DFT results

In (P6/mmm)
functional: PET-MAD-S 1.6 (machine-learned potential)
B0: 38 GPa
experiment: In (fct, I4/mmm): bulk modulus 41.1 GPa

Ga₂AlAs₃ (P3m1), +1.6% equibiaxial strain in (0001)
functional: PBEsol
strain energy per atom: 5.528 meV atom⁻¹
mean in-plane stress σ∥ (positive = tensile): 2.396 GPa

CaF2-type NiSi₂
functional: PBEsol
V/N: 13.1 Å³ per atom
experiment: volume 13.17 Å³/atom (diffraction)

PbO, atomically thin sheet
functional: HSE06
conduction band minimum below the vacuum level: 1.77 eV

W₃TiS₂Se₆ (Pm)
functional: PET-OMat-S (machine-learned potential)
remark: doubtful: it includes the strain energy of another functional's geometry
formation enthalpy: -0.68 eV per atom

cinnabar-phase HgSe
functional: MS2
density of states N(E) averaged over approximately EF ± 0.2 eV: 0.385 states/eV per atom

NbHfO₄ (Cmmm), constrained to the NbTiO₄ lattice
functional: PBE
calculated energy gap: 0.00 eV

ordered Sn₀.₂Ge₀.₈S₀.₂Te₀.₈ (R3m), -0.75% equibiaxial strain in (112̄0)
functional: rev-vdW-DF2
relative change in the (112̄0) interplanar spacing: 0.363 %

CaHCl (P4/nmm)
functional: HSE06@PBE
calculated minimum direct band gap: 5.185 eV

NaCsSe (P4/nmm)
functional: PET-OMat-S (machine-learned potential)
lowest optical phonon frequency at Γ (imaginary shown as negative): -84.08 cm⁻¹

ordered In₀.₅Ga₀.₅Se₀.₅Te₀.₅ (P6̄m2), ε_biax = +1% in the (0001) plane, all other strains zero
functional: PET-OMat-S+D3(BJ) (machine-learned potential)
lowest optical phonon frequency at Γ (imaginary shown as negative): 16.11 cm⁻¹

TiSO₅ (Pnma), +1.6% equibiaxial strain in (100)
functional: PET-OMAD-S (machine-learned potential)
strain energy per atom: 3.442 meV atom⁻¹
mean in-plane stress σ∥ (positive = tensile): 2.469 GPa

Ta₂O₅ (Pbam)
functional: PBE
remark: doubtful: it includes the strain energy of another functional's geometry
energy relative to the I4/mmm phase: -53.85 meV atom⁻¹

TiHf₃C₃N (R3m), -1% equibiaxial strain in (0001)
functional: PBE
density of states N(E) averaged over approximately EF ± 0.2 eV: 0.148 states/eV per atom
strain energy per atom: 4.242 meV atom⁻¹
mean in-plane stress σ∥ (positive = tensile): -5.741 GPa

ordered Si₀.₅Ge₀.₂₅Sn₀.₂₅ (Cm), applied [010]–[100] shear of +3.6%
functional: PBEsol
⟨dNN⟩: 2.432 angstrom
shortest Ge nearest-neighbour distance: 2.393 angstrom
longest Ge–X distance (X = first-shell neighbor): 2.650 angstrom

Mg₂GeZnO₄ (P4mm)
functional: PBE
calculated energy gap: 0.73 eV

Si3Ge2Sn (Imm2)
functional: PBEsol
remark: without LO-TO splitting
maximum zone-center phonon frequency (no LO-TO splitting): 453 cm⁻¹

ordered Cd₀.₅Zn₀.₅Cl₂, atomically thin sheet, biaxial in-plane strain ε = +2%
functional: PBE
calculated energy gap: 3.93 eV

As, atomically thin sheet
functional: HSE06
conduction band minimum below the vacuum level: 3.63 eV

ordered In₀.₅Ga₀.₅Se (I222), +2.4% equibiaxial strain in (001)
functional: PET-OMAD-S (machine-learned potential)
V/N: 25.1 Å³ per atom

ordered Zr₀.₇₅Ti₀.₂₅S₂ (Amm2), at p = 1.5 GPa
functional: optB88-vdW
V/N: 20.0 Å³ per atom

WZ InP
functional: PBE
V/N: 26.4 Å³ per atom
experiment: InP (F-43m): volume 25.27 Å³/atom (diffraction)

Ga₅AlP₅As (Cm)
functional: PBE+D3(BJ)
remark: doubtful
electron band mass: 0.25 m₀

Mg2ZnSe2S (Cmc21)
functional: r²SCAN
crystallographic density Dx: 3.537 g/cm^3
⟨dNN⟩: 2.419 angstrom
a-axis length: 12.32 angstrom
cell length b: 7.053 angstrom
c lattice constant: 6.571 angstrom
average distance from the Zn site to its 4 nearest neighbors: 2.406 angstrom